formula & space group & theory & result & measured \\
\hline
rhombohedral MgSi(BO$_{3}$)$_{2}$ & No. 148 & r2SCAN+rVV10 & mass density 3.47 g/cm^3; energy relative to competing phases 37 meV per atom; E$_{coh}$ per atom 6.47 eV atom⁻¹ & - \\
hexagonal ScMn$_{6}$Si$_{6}$ & No. 191 & r2SCAN & net magnetization 0.00 μ_B/atom & - \\
marcasite-type OsAs$_{2}$ & - & r2SCAN & mass density 11.04 g/cm^3; energy relative to competing phases -184 meV per atom; E$_{coh}$ per atom 4.90 eV atom⁻¹ & density = 11.2 g/cm³ (omeiite, 298 K, calculated from cell of natural mineral, about 14% Ru on Os site, X-ray cell) \\
LiVO3 & R3c & HSE06 & calculated VBM–CBM gap 3.78 eV & LiVO3 (C2/c): band gap = 3.1 eV (powder, 295 K, diffuse reflectance) \\